β-B<sub>2</sub>HfO<sub>5</sub> by SevenNet-0 (machine-learned potential) -> atomic volume 8.6 Å³ per atom
Gd<sub>6</sub>Os<sub>7</sub>Al<sub>16</sub> in Fm-3m, No. 225 by PBE+U -> atomic volume 17.7 Å³ per atom
AlB<sub>4</sub>N<sub>5</sub> in R3m, No. 160 by DFT (PBEsol) -> atomic volume 6.7 Å³ per atom
fcc Ir in Fm-3m, at 15 GPa by DFT (PBE) -> atomic volume 14.0 Å³ per atom [expt.: Ir (Fm-3m) at ambient pressure: volume 14.15 Å³/atom (diffraction)]
La<sub>2</sub>TiScO<sub>6</sub> in P4/mmm, No. 123 by DFT (LDA) -> atomic volume 12.2 Å³ per atom
Zn<sub>2</sub>SSe in P-6m2, No. 187, at p = 4 GPa by SevenNet-0 (machine-learned potential) -> atomic volume 17.3 Å³ per atom
WReSe<sub>4</sub> in P-6m2, No. 187, at p = 0.5 GPa by PBE+D3(BJ) -> atomic volume 19.4 Å³ per atom
Ti<sub>3</sub>Ni<sub>3</sub>Ge<sub>2</sub>Si in P-6, No. 174 by DFT (PBEsol) -> atomic volume 13.3 Å³ per atom
TiNi in P-6m2, No. 187, at p = 7.5 GPa by DFT (LDA) -> atomic volume 12.1 Å³ per atom [expt.: TiNi (P21/m) at ambient pressure: volume 13.64 Å³/atom (diffraction)]
Zn<sub>5</sub>SSe<sub>4</sub> in R3m, No. 160, +1% (0001) biaxial strain by DFT (PBEsol) -> atomic volume 22.0 Å³ per atom
Ga2PAs in P3m1 by GFN1-xTB (tight binding) -> atomic volume 23.2 Å³ per atom
K<sub>2</sub>Na<sub>3</sub>Ag<sub>3</sub>Se<sub>4</sub> in Cm, No. 8, +1% (001) biaxial strain by PET-OMat-S+D3(BJ) (machine-learned potential) -> atomic volume 26.9 Å³ per atom